When Al3PAs2 (space group I-4m2) (biaxially strained by -2% in the (001) plane) is calculated with PBEsol on HSE06 bands + SOC, the electron mobility at 300 K (mean over directions) is 585.5 cm²/(V s), the electron mobility at 300 K (in the strained plane, on average) is 517.2 cm²/(V s), the electron mobility at 300 K (normal to the strained plane) is 722.0 cm²/(V s), the hole mobility at 300 K (mean over directions) is 319.9 cm²/(V s), the hole mobility at 300 K (in the strained plane, on average) is 358.9 cm²/(V s) and the hole mobility at 300 K (normal to the strained plane) is 242.1 cm²/(V s).
When Zr2TiGeO8 (space group Pmmm) is calculated with rigid-ion Morse (force field), the volume is 11.5 Å³/atom.
We ran DFT-r2SCAN on K2CaCl4 (space group C2/m) and found that its static dielectric constant is 6.2.
When K2NaTlI4 (space group P2/m) is calculated with DFT-PBEsol, the hole mass (harmonic mean over directions) is 1.233 m_e, the shear modulus (Hill average) is 6.72 GPa, the Young's modulus (Hill average) is 17.48 GPa, the Poisson's ratio (Hill average) is 0.300 and the longitudinal speed of sound in a polycrystal is 2.367 km/s.
We ran optB88-vdW on IrNiCu (space group P3m1) and found that its volume is 12.8 Å³/atom.
When CrReNi8 (space group P4/m) is calculated with DFT-HSE06, the lowest optical phonon at the zone centre (negative if imaginary) is 137.2 cm⁻¹.
When MgZn3O4 (space group R-3m) (under 8 GPa pressure) is calculated with N12-SX, the calculated smallest direct gap is 3.675 eV. Experiment gives Mg0.25Zn0.75O (alloy, wurtzite, P63mc) a band gap of 3.8 eV (film, 300 K, optical absorption).
We ran DFT-PBEsol on Ga4PAs2Sb (space group P-42m) and found that its shear modulus (Hill average) is 40.90 GPa, its Young's modulus (Hill average) is 102.0 GPa, its elastic constant C11 is 106.0 GPa, its elastic constant C12 is 47.49 GPa, its elastic constant C13 is 47.64 GPa and its elastic constant C33 is 105.6 GPa.
We ran DFT-PBEsol on Y2CuTe (space group R3m) and found that its density of states within about 0.2 eV of the Fermi level is 0.807 states/eV per atom, its mean Fermi velocity is 2.768 10⁵ m/s, its shear modulus (Hill average) is 25.51 GPa, its Young's modulus (Hill average) is 67.71 GPa, its elastic constant C11 is 86.85 GPa and its elastic constant C12 is 45.09 GPa.
We ran DFT-PBEsol on B2 PtAl and found that its density of states within about 0.2 eV of the Fermi level is 0.329 states/eV per atom and its mean Fermi velocity is 10.23 10⁵ m/s.
We ran SevenNet-0+D3(BJ) (machine-learned potential) on ZnSeSC2O6F6 (space group R3) and found that its volume is 13.5 Å³/atom.
When MgZnZrTiN4 (space group P2/m) is calculated with DFT-PBEsol, the bulk modulus is 205 GPa.
We ran DFT-HSE06 on TiTa2Nb3 (space group P4/mmm) (remark: without LO-TO splitting) and found that its highest zone-center phonon is 199 cm-1.
We ran DFT-PBEsol on CaMn2P2 (space group P-3m1) (-0.75% [0001] uniaxial strain) and found that its calculated band gap is 0.00 eV.
When NaLiHgSiSe4 (space group I-4) is calculated with r2SCAN+D3(BJ)-ATM, the mean electronic relative permittivity is 5.789 and the long-wavelength refractive index (mean over directions) is 2.406.
When In4P3As (space group P3m1) is calculated with DFT-r2SCAN (remark: without LO-TO splitting), the highest zone-center phonon is 332 cm-1.
When La2YAlN (space group P4/mmm) is calculated with DFT-PBEsol, the bulk modulus is 78 GPa.
We ran DFT-HSE06 on BaSe2 (space group I4/mcm) (same cell size and shape as CaSe2) and found that its calculated smallest direct gap is 2.363 eV.
When CsRbGe2F6 (space group Pm) is calculated with DFT-r2SCAN, the lowest optical phonon at the zone centre (negative if imaginary) is 39.61 cm⁻¹.
We ran DFT (LDA) on YGaAl2N4 (space group P-42m) and found that its electron effective mass is 0.24 m_e.
When SrZn2TeO6 (space group R-3) is calculated with DFT-HSE06, the volume is 13.8 Å³/atom.
We ran DFT-r2SCAN on Ti2AgPdGa2 (space group P-6m2) and found that its density is 7.938 g/cm³, its mean distance to the nearest neighbour is 2.603 Å, its lattice constant a is 4.416 Å, its lattice constant c is 5.568 Å and its mean distance from the Ag site to its 11 nearest neighbours is 2.796 Å.
We ran DFT-r2SCAN on ScAlN2 (space group R-3m) and found that its volume is 9.8 Å³/atom.
When SrCaAu2Ga2 (space group P-3m1) (+1.5% [1-100] uniaxial strain) is calculated with DFT-HSE06, the density of states within about 0.2 eV of the Fermi level is 0.436 states/eV per atom, the energy relative to the unstrained cell is 1.001 meV/atom and the uniaxial stress, positive in tension is 1.130 GPa.
We ran HSE12 on RuRh4Al5 (space group P4/mmm) and found that its calculated band gap is 0.00 eV.
We ran DSH on CsLiSnF6 (space group P312) and found that its calculated band gap is 12.10 eV.
We ran DFT-PBEsol on Hf3ZrN2S2 (space group P3m1) and found that its density of states within about 0.2 eV of the Fermi level is 0.392 states/eV per atom, its shear modulus (Hill average) is 107.9 GPa, its Young's modulus (Hill average) is 273.4 GPa, its elastic constant C11 is 304.3 GPa, its elastic constant C12 is 120.2 GPa and its elastic constant C13 is 148.1 GPa.
When InGa3Te2S2 (space group P3m1) (+3.38% shear deformation between [1-100] and [11-20]) is calculated with PET-MAD-S 1.6+D3(BJ) (machine-learned potential), the lowest optical phonon at the zone centre (negative if imaginary) is 20.38 cm⁻¹.
We ran HSE12s on Ta5Ge (space group P2/m) and found that its volume is 17.5 Å³/atom.
We ran DFT-PBEsol on BAl2P2As (space group I-4m2) and found that its volume is 18.0 Å³/atom.
When Y2In2S (space group R-3m) is calculated with HSE12s+SOC, the density of states within about 0.2 eV of the Fermi level is 0.498 states/eV per atom.
When In4As2PSb (space group I-4) is calculated with DFT-HSE06, the calculated band gap is 0.47 eV.